Formula & Symmetry & Theory & Remark & Result & expt. \\
\hline
CuGaTeS & Cc & DFT (r2SCAN) & - & binding energy of a hydrogen-like donor 11.4 meV; orbital radius of a hydrogen-like donor 51.7 Å; static permittivity that screens a point charge 12.2 & - \\
α-bismuth orthotantalate & - & hybrid DFT (HSE06) & - & computed least direct gap 4.49 eV & BiTaO4 (P-1): band gap 3.06 eV (powder, UV-vis diffuse reflectance) \\
MgNi8Zn11Ge4 & Imm2 & RPBE & +0.72 eV on another face & adsorption energy of O less that of CO by RPBE 1.49 eV & - \\
Hf$_5$BN$_3$ & Cm & DFT (r2SCAN) & - & volume 13 Å³ per atom & - \\
inverse perovskite Sr$_3$GeO & Pnma & r2SCAN+rVV10 & - & volume 25 Å³ per atom & volume 25.73 Å³/atom (diffraction) \\
TiSi2As2SeS & Pnma & DFT (r2SCAN) & - & formation energy -0.6 eV per atom & - \\
Sr$_2$CuSiH & P6$_3$/mmc & r2SCAN+rVV10 & - & net magnetic moment 0.0 μB per atom & - \\
FeCoSi$_2$(010) surface & P2$_1$ & DFT (r2SCAN) & - & surface energy 2.2 J/m² & - \\